- La2H2ClI3 (P3m1): PET-OMat-S+D3(BJ) (machine-learned potential) lowest optical-branch frequency at the BZ center (negative for an imaginary mode) 19.96 1/cm
- 3R-tungsten diselenide (R3m): r2SCAN+D3(BJ) lowest optical-branch frequency at the BZ center (negative for an imaginary mode) 177.1 1/cm, average lattice thermal conductivity at 300 K 39.33 W m-1 K-1, lattice contribution to the thermal conductivity normal to the c axis at 300 K 57.66 W m-1 K-1, c-axis κ_lat at 300 K 2.650 W m-1 K-1, κl,avg (300 K, no isotope scattering) 42.20 W m-1 K-1 [experiment: WSe2 (P63/mmc): thermal conductivity 40 W/(m K) (in the basal plane, 295 K, time-domain thermoreflectance); WSe2 (phase not stated): thermal conductivity 0.05 W/(m K) (along c, record low value, not typical of bulk crystal)]
- GeSe2O6 (P21/c), -0.5% biaxial strain in the (100) plane: DFT-r2SCAN lowest optical-branch frequency at the BZ center (negative for an imaginary mode) 79.70 1/cm, one-third of the trace of the high-frequency dielectric tensor 3.350, directionally averaged long-wavelength refractive index 1.830
- AuV4C2S (P-6m2): MACE-MPA-0 (machine-learned potential) lowest optical-branch frequency at the BZ center (negative for an imaginary mode) 61.33 1/cm
- NaBa2AgBr6 (R3), at 1 GPa: DFT-r2SCAN lowest optical-branch frequency at the BZ center (negative for an imaginary mode) 43.99 1/cm, one-third of the trace of the high-frequency dielectric tensor 3.278, directionally averaged long-wavelength refractive index 1.810, linear birefringence (e-ray index minus o-ray index) -0.034
- HfCaF6 (C2/m): DFT-r2SCAN lowest optical-branch frequency at the BZ center (negative for an imaginary mode) 16.05 1/cm, one-third of the trace of the high-frequency dielectric tensor 1.875, directionally averaged long-wavelength refractive index 1.369
- Ti2BP (P63/mmc): DFT-HSE06 lowest optical-branch frequency at the BZ center (negative for an imaginary mode) 156.5 1/cm
- Si2S3 (R-3m), keeping the Ge2S3 lattice: rev-vdW-DF2 lowest optical-branch frequency at the BZ center (negative for an imaginary mode) 60.70 1/cm
- FeTi3Co4 (Im-3m), keeping the Co4Mn3Fe lattice: DFT-r2SCAN lowest optical-branch frequency at the BZ center (negative for an imaginary mode) 177.1 1/cm
- CoPtB2 (Amm2), on the lattice of CoNiB2: MACE-MPA-0 (machine-learned potential) lowest optical-branch frequency at the BZ center (negative for an imaginary mode) 163.7 1/cm
- TaAg3S3Se (R3m): DFT-r2SCAN lowest optical-branch frequency at the BZ center (negative for an imaginary mode) 38.55 1/cm, average lattice thermal conductivity at 300 K 1.935 W m-1 K-1, lattice contribution to the thermal conductivity normal to the c axis at 300 K 1.882 W m-1 K-1, c-axis κ_lat at 300 K 2.043 W m-1 K-1, κl,avg (300 K, no isotope scattering) 1.939 W m-1 K-1
- MgLuNO (Pmc21), on the lattice of MgLaNO: DFT-PBEsol lowest optical-branch frequency at the BZ center (negative for an imaginary mode) 91.70 1/cm, one-third of the trace of the high-frequency dielectric tensor 5.027, directionally averaged long-wavelength refractive index 2.242
- Sn7S3Se4 (R3m): PET-OMAD-S (machine-learned potential) lowest optical-branch frequency at the BZ center (negative for an imaginary mode) 22.74 1/cm
- lithium aluminum oxide (Pna21): DFT-PBEsol lowest optical-branch frequency at the BZ center (negative for an imaginary mode) 190.4 1/cm
- InMg2 (Immm): DFT-PBEsol lowest optical-branch frequency at the BZ center (negative for an imaginary mode) 94.09 1/cm, λe-ph 0.338, mean free path le of conduction electrons at 300 K 19.78 nm
- Mg3ZnO4 (P-6m2): DFT-PBEsol lowest optical-branch frequency at the BZ center (negative for an imaginary mode) 149.6 1/cm, average lattice thermal conductivity at 300 K 29.23 W m-1 K-1, lattice contribution to the thermal conductivity normal to the c axis at 300 K 26.08 W m-1 K-1, c-axis κ_lat at 300 K 35.51 W m-1 K-1, κl,avg (300 K, no isotope scattering) 30.39 W m-1 K-1